Crystal & Space group & Case & lab value & Functional & Remark & Result \\
\hline
Cu$_{3}$ZnTe$_{4}$ & P-43m, #215 & - & - & hybrid DFT (HSE06) & - & average volume per atom 24 Å3/atom \\
KAgGaBO$_{4}$ & I-4, #82 & - & - & hybrid DFT (HSE06) & - & calculated minimum direct band gap 3.820 eV \\
CrV$_{2}$ZnN & P4/mmm, #123 & - & - & DFT (r2SCAN) & doubtful & heat of formation -0.5 eV atom⁻¹ \\
A15 Cr$_{3}$Pt & - & - & - & r²SCAN+rVV10 & - & D(E) averaged from about 0.2 eV below to about 0.2 eV above E$_{F}$ 1.365 states/eV per atom \\
AgAlGeO$_{4}$ & I-4, #82 & I-4 chemical order, 100% hetero-pairs & - & hybrid DFT (HSE06) & - & unit cell dimension a 5.076 Å; lattice parameter c 7.882 Å; calculated density 4.440 g/cm³; ⟨d$_{NN}$⟩ 1.842 Å \\
TlRbLa2O4 & P-6m2 & - & - & optB88-vdW & without LO-TO splitting & highest Γ-point phonon frequency 425 1/cm \\
sulfur & C2/c, #15 & at 3 GPa & S (C2/c): a = 12.533, b = 10.275 Å (single crystal, 163 K, single-crystal X-ray diffraction, on the paper's own axes); S (S10, C2/c) at ambient pressure: density 2.103 g/cm³ (163 K) & HSE06+D3 & - & unit cell dimension a 5.158 Å; b-axis lattice constant 7.310 Å; lattice parameter c 4.976 Å; calculated density 2.463 g/cm³; ⟨d$_{NN}$⟩ 1.969 Å; smallest first-neighbour distance of sulfur 1.969 Å \\
Sc$_{3}$Hf$_{2}$TaCo$_{6}$ & Cmmm, #65 & - & - & SevenNet-l3i5 (machine-learned potential) & - & average volume per atom 16 Å3/atom \\
Ga$_{2}$Al$_{2}$As$_{3}$Sb & R3m, #160 & - & - & B3LYP & - & calculated minimum direct band gap 1.032 eV \\
HfNbPtS6 & P3m1 & +2% uniaxial strain along [11-20] & - & SCAN+rVV10 & - & reflectivity at 589 nm 35.58 %; real refractive index (589 nm) 3.726; optical constant k at λ = 589 nm 0.895; real refractive index (193 nm) 2.304; optical constant k at λ = 193 nm 1.753 \\
Mg4S2SeTe & P3m1 & -2% biaxial strain in the (0001) plane & - & MACE-MPA-0 (machine-learned potential) & - & strain energy 4.940 meV atom⁻¹; direction-averaged in-plane stress σ$_{ip}$ (positive for tension) -1.489 GPa \\
Pt2CuZn & Fm-3m & - & - & hybrid DFT (HSE06) & doubtful: it includes the strain energy of another functional's geometry & energy per atom referenced to the I4/mmm structure -8.32 meV atom⁻¹ \\
Ti$_{3}$MoPb$_{2}$ & Cmmm, #65 & - & - & hybrid DFT (HSE06) & - & heat of formation 0.0 eV atom⁻¹ \\
Pb2SnSiSb4 & I-4 & at 3 GPa & - & HSE12 & - & calculated energy gap 0.0 eV \\
LiOsCl$_{6}$ & R-3, #148 & - & - & DFT (LDA) & - & magnetization M 0.4 μB/atom \\
Au$_{6}$CdBi & Pmm2, #25 & - & - & MS-PBEl & - & heat of formation 0.0 eV atom⁻¹ \\
Sr$_{2}$Rh$_{2}$GeSi & P4mm, #99 & - & - & PET-OMat-S (machine-learned potential) & - & average volume per atom 25 Å3/atom \\
Pt$_{2}$CuAl$_{4}$ & I4/mmm, #139 & - & - & EAM (force field) & - & average volume per atom 15 Å3/atom \\
C$_{4}$H$_{5}$N$_{3}$O$_{2}$ & P1, #1 & uniaxially strained by +1.5% along [100] & unstrained C4H5N3O2 (P1): volume 9.69 Å³/atom (105 K, diffraction) & rVV10 & - & average volume per atom 9 Å3/atom \\
Cs2NaMnClF5 & I4mm & - & - & DFT (r2SCAN) & - & directionally averaged hole effective mass (harmonic mean) 6.261 m₀; maximum atom-resolved spin moment 3.707 μ_B \\
CoWAs$_{2}$ & P6$_{3}$/mmc, #194 & - & - & rSCAN & doubtful: it includes the strain energy of another functional's geometry & heat of formation -0.1 eV atom⁻¹ \\
Co$_{6}$Ga$_{5}$Ge & Cmmm, #65 & spin-paired calculation & - & DFT (PBEsol) & - & D(E) averaged from about 0.4 eV below to about 0.4 eV above E$_{F}$ 0.702 states/eV per atom; energy difference ΔE relative to the calculation started from ferromagnetic (FM) order 11.38 meV per Co atom \\
Sc3CoPt2 & P4/mmm & +0.75% biaxial strain in the (001) plane & - & DFT (PBEsol) & doubtful & magnetization M 0.1 μB/atom \\
KMg$_{4}$Bi$_{3}$ & R-3m, #166 & - & - & TASK & - & conduction-band effective mass 0.15 m₀ \\